Computed values

Within DFT-PBEsol, AgCu2Ga (P-6m2) (on the lattice of AgCu2Al) is found to have an electronic density of states near the Fermi level (within about 0.2 eV) of 0.222 states/eV per atom and a mean Fermi velocity ⟨v_F⟩ of 9.863 10⁵ m/s.
WMo2Cr (P4/mmm) was studied in hybrid DFT (HSE06) (remark: doubtful: it includes the strain energy of another functional's geometry), where its formation energy from the elements equals 0.32 eV atom⁻¹.
Measurements on Zn2SnO4 (Fd-3m) find an electronic permittivity of 4.06 (film, optical reflectance) and a refractive index of 2. Within DFT (r2SCAN), Zn2SnO4 (Imma) (remark: doubtful) is found to have a direction-averaged optical dielectric constant of 4.798 and a directionally averaged long-wavelength refractive index of 2.191.
Within r2SCAN+SOC, Sr2CaAu (Amm2) is found to have a cell volume per atom of 39.9 Å3/atom.
Within DFT (r2SCAN), KAgF6 (R-3m) (at 6 GPa) is found to have a static ε_r of 4.7.
In2GaAsSb2 (Imm2) was studied in DFT-PBEsol, where its θ_D from elastic constants equals 222.5 K.
As measured, Ta2Se (P4/nmm) has a volume of 18.67 Å³/atom (diffraction). Within rVV10, Ta2Se (P4/nmm) is found to have a cell volume per atom of 19.8 Å3/atom.
Y4AsP2Se (P2/m) (+0.75% biaxial strain in the (001) plane) was studied in DFT-PBEsol, where its electronic density of states near the Fermi level (within about 0.2 eV) equals 0.211 states/eV per atom, its total energy per atom referenced to zero strain equals 1.246 meV per atom and its average of the two in-plane principal stresses (tension taken as positive) equals 1.169 GPa.
Within hybrid DFT (HSE06), ordered Rb0.75K0.25I (Cmmm) is found to have a formation energy from the elements of -1.70 eV atom⁻¹.
Within DFT (r2SCAN), ScPb (P21/m) is found to have a lattice constant a of 4.266 Å, a lattice constant b of 4.252 Å, a lattice parameter c of 5.945 Å, a calculated density of 8.319 g/cc, a mean nearest-neighbour (NN) spacing of 2.980 Å and an average nearest-neighbor distance around Pb (CN = 9) of 3.126 Å.
SrV2PdSe8 (P-3) was studied in hybrid DFT (HSE06), where its calculated energy band gap equals 0.78 eV.
In3GaPSb3 (Amm2) was studied in r2SCAN+D3(BJ), where its calculated energy band gap equals 0.00 eV.
Within N12, EuVNiAs2 (I-4m2) is found to have a formation energy from the elements of -0.76 eV atom⁻¹.
Within DFT (r2SCAN), LaCu2BiO2Te2 (P4mm) is found to have a wavenumber of the lowest-lying optical phonon at the Brillouin zone centre (negative if imaginary) of 11.45 cm^-1.
ordered SrS0.5Se0.5 (R3m) was studied in PBEsol+D3(BJ), where its cell volume per atom equals 27.4 Å3/atom.
Pb2ZrHfO6 (R3m) was studied in r2SCAN-L, where its electron effective mass m* equals 0.37 m_e.